{"compound": "ordered HgS0.5Se0.5", "space_group": "P3m1", "method": "DFT (PBEsol)", "volume [Å³/atom]": 27.2}
{"compound": "YSc4N5", "space_group": "Immm", "system": "under biaxial strain of +1.6% in the (001) plane", "method": "PET-OMAD-S+D3(BJ) (machine-learned potential)", "volume [Å³/atom]": 11.8}
{"compound": "SiO2", "space_group": "I41/amd", "system": "under biaxial strain of +1.5% in the (100) plane", "method": "DFT (PBEsol)", "volume [Å³/atom]": 8.8, "experimental value": "unstrained SiO2 (P3121): volume 12.56 Å³/atom (diffraction)"}
{"compound": "hexagonal GaP", "method": "MACE-MPA-0 (machine-learned potential)", "volume [Å³/atom]": 21.0, "experimental value": "GaP (F-43m): volume 20.24 Å³/atom (diffraction)"}
{"compound": "calcite-type ScBO3", "space_group": "R-3c", "method": "r2SCAN meta-GGA", "volume [Å³/atom]": 10.0, "experimental value": "volume 9.93 Å³/atom (diffraction)"}
{"compound": "TaNbC", "space_group": "P3m1", "system": "10% unlike-species pairs, P3m1 ordering", "method": "DFT (PBE)", "volume [Å³/atom]": 14.0}
{"compound": "Cs3NbO8", "space_group": "I-42m", "method": "SevenNet-l3i5 (machine-learned potential)", "volume [Å³/atom]": 20.4}
{"compound": "PtCo7Ge7Si", "space_group": "Cm", "system": "under biaxial strain of -1% in the (010) plane", "method": "PET-OMat-S (machine-learned potential)", "volume [Å³/atom]": 13.5}
{"compound": "Mg2PCl", "space_group": "R3m", "method": "DFT (PBEsol)", "volume [Å³/atom]": 24.8}
{"compound": "BiSbS3", "space_group": "R3m", "system": "uniaxial strain ∥ [1-100]: +3%", "method": "MACE-MPA-0+D3(BJ) (machine-learned potential)", "volume [Å³/atom]": 24.9}
{"compound": "ordered GaAs0.25P0.75", "space_group": "P-43m", "system": "uniaxial strain ∥ [110]: -2.4%", "method": "GFN1-xTB (tight binding)", "volume [Å³/atom]": 22.5}
{"compound": "Mn3Co2RuGe6", "space_group": "Cmmm", "method": "DFT (PBEsol)", "volume [Å³/atom]": 14.5}